Experimentally, CCaO3 (R-3c) has an electronic permittivity of 2.63 (in the basal plane, infrared reflectance).
Q: What does RPBE give for aragonite CCaO₃?
A: The electronic permittivity is 2.77.

Experiment gives Ni3O8V2 (Cmce) a bulk modulus of 139 GPa (kagome staircase, orthorhombic, 298 K, third-order Birch-Murnaghan fit, hydrostatic data up to 7.6 GPa, synchrotron powder XRD).
Task: estimate the GGA-PBE result for orthorhombic Ni₃O₈V₂ [No. 64].
Answer: bulk modulus 131 GPa

Q: What does LAK give for tetradymite-type Sb₂SeTe₂?
A: The formation energy is -0.12 eV per atom.

In the lab, Cs2CuNbSe4 (Fddd) shows a volume of 33.39 Å³/atom (293 K, diffraction).
Task: estimate the BEEF-vdW result for orthorhombic Cs₂CuNbSe₄ [No. 70].
Answer: volume 36.6 Å³ per atom

Q: What does B3LYP give for orthorhombic Ba₃ClO₁₀P₃ [No. 29]?
A: The formation energy is -2.91 eV per atom.

Q: What does GGA-PBEsol give for cubic ClH₄N [No. 215]?
A: The isotropic shear modulus is 14.9 GPa, the isotropic Young's modulus is 37.8 GPa, the isotropic Poisson's ratio is 0.273, the elastic constant C11 is 48.4 GPa, the elastic constant C12 is 17.5 GPa and the elastic constant C13 is 17.5 GPa.

Q: What does B3LYP give for kyawthuite (BiO₄Sb) [No. 15]?
A: The electronic permittivity is 4.64.

Experiment gives FRb (Fm-3m) a volume of 22.43 Å³/atom (diffraction).
Task: estimate the BLYP result for rocksalt FRb.
Answer: volume 24.4 Å³ per atom

When SrMoO4 (I41/a) is measured, a = 5.394, c = 12.02 Å (tetragonal).
Task: estimate the HSE result for scheelite-type SrMoO4 [I41/a].
Answer: lattice constant a 5.421 Å and lattice constant c 12.056 Å

In experiments on CdF2 (Fm-3m), the highest zone-centre phonon is 315 cm⁻¹ (300 K, Raman scattering).
Q: What does r2SCANh give for cubic CdF₂ (remark: without LO-TO splitting)?
A: The highest zone-center phonon frequency is 316 cm⁻¹.

Q: What does vdW-DF2 give for monoclinic B₃NaO₅ [No. 14]?
A: The lattice constant a is 9.052 Å, the lattice constant b is 11.212 Å, the lattice constant c is 12.210 Å and the cell angle β is 90.36 degrees.

Q: What does HSE give for orthorhombic K₃S₄Sb?
A: The theoretical band gap is 3.44 eV.

As measured, K2O (Fm-3m) has a formation enthalpy of -361.5 kJ/mol (298 K).
Task: estimate the r²SCAN result for antifluorite K2O [Fm-3m].
Answer: formation energy -1.16 eV per atom

Task: estimate the LAK result for NiTi austenite.
Answer: spin moment of Ti 0.00 μB and spin moment of Ni 0.94 μB

In experiments on Gd5Si3 (P63/mcm), a = 8.513, c = 6.421 Å (diffraction).
Task: estimate the optB88-vdW result for hexagonal Gd₅Si₃ [No. 193].
Answer: lattice constant a 8.557 Å and lattice constant c 6.409 Å

Task: estimate the revPBE result for monoclinic CaO₆V₂ [No. 12] (remark: it relaxed far from the starting structure; of the electrons alone, at long wavelengths).
Answer: refractive index 1.92 and birefringence 0.324

When Cs (Im-3m) is measured, the longitudinal speed of sound is 1090 m/s (295 K) and the Debye temperature is 40 K (low temperature). When Cs (bcc, Im-3m) is measured, the transverse speed of sound is 590 m/s.
Task: estimate the optB88-vdW result for fcc Cs.
Answer: longitudinal speed of sound 1.26 km/s, transverse speed of sound 0.608 km/s and Debye temperature 41.1 K

Experimentally, FeO3Ti (R-3) has a = 5.08, c = 14.08 Å (ilmenite).
Q: What does vdW-DF-cx give for ilmenite (FeO₃Ti)?
A: The lattice constant a is 5.037 Å and the lattice constant c is 13.888 Å.

Q: What does GGA-PBE give for tetragonal CoGe₃La [No. 107]?
A: The longitudinal speed of sound is 4.78 km/s, the transverse speed of sound is 2.73 km/s and the Debye temperature is 338 K.

Task: estimate the DFT-LDA result for hcp Y.
Answer: net magnetic moment 0.00 μB per atom

Q: What does revPBE give for rhombohedral B₉BaLiO₁₅ [No. 167]?
A: The theoretical least direct gap is 5.84 eV.

Experiment gives Pb (Fm-3m) a = 4.92 Å (fcc).
Q: What does OFR2 give for Pb [Fm-3m]?
A: The lattice constant a is 4.932 Å.

Experiment gives GeTe4Zr (Cmc21) an optical gap of 0.5 eV (roughly, an indirect gap, at room temperature, from a Tauc plot, on bulk flakes).
Task: estimate the HSE result for orthorhombic GeTe₄Zr [No. 36].
Answer: theoretical band gap 0.95 eV

Measurements on NiO (Fm-3m) find a highest zone-centre phonon of 399 cm⁻¹ (at room temperature, by infrared reflectivity, on a single crystal).
Q: What does r2SCAN+D4 give for bunsenite (NiO) (remark: without LO-TO splitting)?
A: The highest zone-center phonon frequency is 390 cm⁻¹.